Computed values

PdNi3Ge2Si2 (#6) by PET-OMat-S (machine-learned potential) → lowest ω_opt(Γ) (< 0 if imaginary) 109.8 cm-1
CuBiO2 (P4mm) by PBE+D3(BJ) → atomic volume 14.1 Å^3/atom
Sr2PbZrO6 (#225) by GGA-PBEsol → ΔEf -2.55 eV/atom
Ti3V2N5 (#71) by GGA-PBEsol → density of states within about 0.2 eV of the Fermi energy 0.612 states/eV per atom
NiMn2SnO6 (#146) by MACE-MPA-0 (machine-learned potential) (remark: not the ground state) → lowest ω_opt(Γ) (< 0 if imaginary) 143.5 cm-1
Co2P (#62), -2.25% uniaxial strain along [001] by GGA-PBEsol → energy difference ΔE with respect to the unstrained lattice 5.090 meV per atom, longitudinal stress in uniaxial tension (+) or compression (−) -6.992 GPa
GaB3N2As2 (Pmm2) by LDA → theoretical bandgap energy 0.19 eV
Mn3GaN (#221), +0.5% biaxial strain in the (001) plane by GGA-PBE → density of states within about 0.2 eV of the Fermi energy 0.728 states/eV per atom, degree of spin polarisation around EF -29.67 %, largest local magnetic moment (spin contribution) 1.049 Bohr magnetons, energy difference ΔE with respect to the unstrained lattice 0.863 meV per atom, mean in-plane stress (negative in compression) 2.473 GPa [lab value: unstrained Mn3GaN (cubic, Pm-3m): ordered moment = 2.34 μB (for Mn, 4.2 K)]
CuCdS2 (#12) by PET-OMAD-S (machine-learned potential) (remark: without LO-TO splitting) → highest-frequency Γ mode without LO–TO splitting 319 cm-1
TiTa5Ru6 (#10), at 6 GPa by r²SCAN → d_max from Ta to its first coordination shell 2.911 angstrom, volumetric strain -2.150 %
HAuO2 (#31), at 10 GPa by r²SCAN → lattice parameter a 3.547 angstrom, cell parameter along the b axis 4.171 angstrom, unit cell dimension c 5.080 angstrom, crystal density 10.16 g/cm^3, mean NN distance 1.389 angstrom, closest interatomic contact involving gold 2.022 angstrom
HfTiGe2Si2 (#22), -2.4% biaxial strain in the (001) plane by GGA-PBE → d_max from Hf to its first coordination shell 2.850 angstrom, strain perpendicular to the (001) plane 0.916 %
B1 LiCl, -1% biaxial strain in the (110) plane by GGA-PBEsol → atomic volume 16.0 Å^3/atom [lab value: unstrained LiCl (Fm-3m): volume = 17.00 Å³/atom (diffraction)]
TiSiC2 (P3m1) by LDA (remark: doubtful) → hole conductivity effective mass (directional harmonic mean) 1.886 m0
GaAlN2 (#26), -3% uniaxial strain along [010] by r²SCAN → theoretical bandgap energy 3.56 eV
TiSe2, two-dimensional crystal, -1% biaxial strain in its plane by r²SCAN → density of states within about 0.2 eV of the Fermi energy 0.209 states/eV per atom, energy difference ΔE with respect to the unstrained lattice 3.023 meV per atom, mean normal membrane stress (tension positive) -0.884 N/m
KZn13 (#226) by GGA-PBEsol → density of states within about 0.4 eV of the Fermi energy 0.174 states/eV per atom
Y2Sc5N7 (#166), +1% biaxial strain in the (0001) plane by LDA → atomic volume 11.9 Å^3/atom
Ga2AlP3 (#119) by RPBE → atomic volume 21.7 Å^3/atom
LaYSc2O6 (Fm-3m) by MACE-MPA-0 (machine-learned potential) (remark: without LO-TO splitting) → highest-frequency Γ mode without LO–TO splitting 830 cm-1
Fe4Co2PtNi (#38) by EAM (force field) (remark: doubtful: it relaxed to a cell whose proportions differ from the given one's by over 8%) → bulk elastic modulus 198 GPa
NbVN2 (Pmma) by GGA-PBE → density of states within about 0.4 eV of the Fermi energy 0.355 states/eV per atom, energy relative to the ordered P-6m2 structure -15.29 meV per atom
Sr2FeSi2O7 (P-421m) by r²SCAN → net magnetic moment μ 0.00 Bohr magnetons per atom
ZnMnSeS (P3m1), +1.6% biaxial strain in the (0001) plane by GGA-PBE → largest local magnetic moment (spin contribution) 4.266 Bohr magnetons, energy difference ΔE with respect to the unstrained lattice 3.195 meV per atom, mean in-plane stress (negative in compression) 1.517 GPa